Q: What does RPBE give for a free-standing 2D crystal of ordered Bi2Te1.5Se1.5?
A: The valence band maximum below the vacuum level is 5.30 eV.

Q: What does r2SCAN meta-GGA give for Y3CH5 (P-62m)?
A: The ρ_calc is 4.057 g/cm³, the mean distance to the closest neighbouring atom is 2.234 Å, the lattice parameter along the a axis is 6.305 Å, the lattice parameter c is 3.374 Å and the mean first-shell distance ⟨R⟩ for the H site is 2.343 Å.

Task: estimate the SevenNet-0 (machine-learned potential) result for L12 VRh3.
Answer: formation energy -0.34 eV/atom

Task: estimate the DFT (PBE) result for a sheet of SbNbC2 (+1.2% uniaxial strain in its plane, at right angles to a shortest lattice vector).
Answer: electron effective mass 0.27 m₀

Q: What does HSE06 hybrid DFT give for stannite Cu2CdSnSe4?
A: The calculated smallest direct gap is 0.609 eV.
As measured, it has a band gap of 0.96 eV.

Q: What does DFT-LDA give for Ta2V2GeSi7 (Imm2, #44)?
A: The calculated band-gap energy is 0.00 eV.

Q: What does r2SCAN meta-GGA give for MnCo3 intermetallic (P4/mmm, #123)?
A: The magnetic moment per atom is 0.00 Bohr magnetons per atom.
Measurements on Co0.75Mn0.25 (alloy, Fm-3m) find a saturation moment per atom of 0.5 μB (magnetisation).

Task: estimate the DFT (PBEsol) result for a free-standing 2D crystal of Sb (remark: doubtful).
Answer: work function 3.79 eV

Task: estimate the PBE+D3(BJ) result for Sb2Te2S (R3m).
Answer: formation energy -0.17 eV/atom

Q: What does DFT (PBEsol) give for Nb2F (niobium fluoride) (Fmmm, #69)?
A: The electronic density of states near the Fermi level (within about 0.2 eV) is 0.571 states/eV per atom, the average band velocity magnitude at EF is 5.225 10⁵ m/s, the modulus of rigidity (Hill average) is 55.35 GPa, the VRH Young's modulus is 148.5 GPa, the Voigt-Reuss-Hill Poisson ratio ν_VRH is 0.342 and the polycrystalline longitudinal elastic wave velocity vl is 5.617 km/s.

Q: What does DFT (PBEsol) give for TiWSi4 (Amm2)?
A: The electronic density of states near the Fermi level (within about 0.2 eV) is 0.534 states/eV per atom.

Task: estimate the DFT (PBEsol) result for Li2TaNbO6 (C2) (+0.5% biaxial strain in the (100) plane).
Answer: strain energy per atom 0.067 meV per atom and mean biaxial stress (tension positive) 0.674 GPa

Task: estimate the r2SCAN meta-GGA result for ordered W0.5Mo0.5N (P6_3/mmc, #194) (ε_biax = +1.5% in the (0001) plane).
Answer: lattice parameter along the a axis 2.895 Å, lattice parameter c 11.40 Å, ρ_calc 12.35 g/cm³, mean distance to the closest neighbouring atom 2.171 Å, d_min(W–first shell) 2.146 Å and largest W–ligand distance in the first coordination shell 2.146 Å

Task: estimate the DFT (PBEsol) result for MoCo2 intermetallic (Fd-3m, #227).
Answer: average volume per atom 11.7 Å3/atom

Q: What does PBE+D3(BJ) give for HfZrSn2S8 (hafnium zirconium tin sulfide) (Pm, #6) (ε_biax = +1% in the (001) plane)?
A: The lattice parameter along the a axis is 8.638 Å, the lattice constant b is 3.677 Å, the lattice parameter c is 8.583 Å, the ρ_calc is 4.668 g/cm³, the mean distance to the closest neighbouring atom is 2.548 Å and the d_min(S–first shell) is 2.504 Å.

Q: What does DFT (PBEsol) give for GeSn5N8 (I-4) (remark: doubtful: it includes the strain energy of another functional's geometry)?
A: The formation energy is 0.11 eV/atom.

Task: estimate the DFT (PBE) result for GeS2 (I-42d, #122) (+3% [110] uniaxial strain).
Answer: average transverse strain -0.657 %

Task: estimate the DFT-LDA result for CsRbSnCl6 (cesium rubidium tin chloride) (F-43m, #216).
Answer: electron effective mass 0.40 m₀

Q: What does MACE-MPA-0 (machine-learned potential) give for Cu6PtGa intermetallic (P4/mmm, #123) ((110) biaxial strain, ε∥ = -3%, ε⊥ = 0)?
A: The strain energy per atom is 25.09 meV per atom and the mean biaxial stress (tension positive) is -11.52 GPa.

Q: What does r2SCAN meta-GGA give for Zn2CdWO6 (Imm2) (remark: doubtful)?
A: The hole eff. mass (directional harmonic avg.) is 1.312 m₀.

Task: estimate the SevenNet-l3i5+D3(BJ) (machine-learned potential) result for Ge5SnN8 (R-3m) (remark: without LO-TO splitting).
Answer: ω_max(Γ) 763 cm^-1

Task: estimate the HSE06 hybrid DFT result for Ba2MnHgS4 (P4/mmm) (+1.5% shear strain between [100] and [001]).
Answer: magnetic moment per atom 0.61 Bohr magnetons per atom

Q: What does r2SCAN+rVV10 give for ordered Sc0.5Al0.5N (P-6m2, #187)?
A: The formation energy is -1.68 eV/atom.

Task: estimate the PBE+D3(BJ) result for β-GaSe (P63/mmc) (at 1.5 GPa) (remark: doubtful).
Answer: electron effective mass 0.32 m₀
In experiments on GaSe (hexagonal, P63/mmc) at ambient pressure, the electron mass is 0.5 m_e (in the basal plane).